HSE06@PBE predicts that ordered ZnSn₀.₅Ge₀.₅O₃ (space group R3, rhombohedral) (+1.6% equibiaxial strain in (101̄0), other strain components zero) has a calculated minimum vertical band gap of 2.897 eV.
PBE gives ScYAl2O6 (space group P-3m1) a directionally averaged hole effective mass (harmonic mean) of 1.201 m_e.
PBEsol predicts that Sr₂TaPbO₆ (space group P4/mmm, tetragonal) (at 5 GPa) has an electronic density of states near the Fermi level (within about 0.2 eV) of 0.056 states/eV per atom.
vdW-DF-cx gives Sr₂TiNbO₆ (space group P4/mmm, tetragonal) an electronic density of states near the Fermi level (within about 0.2 eV) of 0.191 states/eV per atom.
Experimentally, ZrRh (Pm-3m) has a volume of 17.89 Å³/atom (diffraction). vdW-DF-C09 gives B2 ZrRh a volume per atom of 17.3 Å³/atom.
rev-vdW-DF2 predicts that W4SeTe7 (space group P3m1) (-1% uniaxial strain along [1-100]) has a strain averaged over the two transverse directions of 0.193 %.
PET-MAD-S 1.6 (machine-learned potential) predicts that Ta₅NbN₃ (space group Cm, monoclinic) has a formation energy per atom of -1.05 eV per atom.
PET-OMAD-S (machine-learned potential) predicts that ordered Ba₀.₅Sr₀.₅TiO₃ (space group P4/mmm, tetragonal) (ε_[100] = -1.2%, uniaxial) has an E_strain of 1.554 meV/atom and a uniaxial normal stress (compression negative) of -3.436 GPa.
r²SCAN+rVV10 predicts that ordered Sn₀.₅Ge₀.₅Se (space group Pmc2₁, orthorhombic) (remark: doubtful: the k-points may have missed a band edge, or a crossing of bands) has an average electron effective mass of 0.21 m_e.
SevenNet-0 (machine-learned potential) gives Ga3PAsSb (space group Imm2) a bulk elastic modulus of 55 GPa.
optB88-vdW gives Au₃Ag₄In₅ (space group Cm, monoclinic) ((010) plane strained biaxially by -2.25%) (remark: doubtful) an E_strain of 7.738 meV/atom.
PBEsol predicts that SrCaHf2O6 (space group Pmm2) (remark: doubtful) has a directionally averaged hole effective mass (harmonic mean) of 1.742 m_e.
MACE-MPA-0 (machine-learned potential) gives NbCoNi₂Al₂ (space group Amm2, orthorhombic) (remark: doubtful: it relaxed to a cell whose proportions differ from the given one's by over 8%; without LO-TO splitting) a highest optical phonon frequency at Γ of 323 cm^-1.
PET-OMat-S (machine-learned potential) predicts that BaLa₂HfO₆ (space group P4/mmm, tetragonal) has a lowest zone-center optical phonon frequency (negative if imaginary) of -274.6 cm^-1.
HSEsol predicts that ZnGeO₃ (space group C2/m, monoclinic) (lattice fixed to that of ZnSnO₃) has a calculated bandgap of 2.02 eV.
HSE06@PBE gives pyrite-type MgTe₂ a calculated bandgap of 1.69 eV.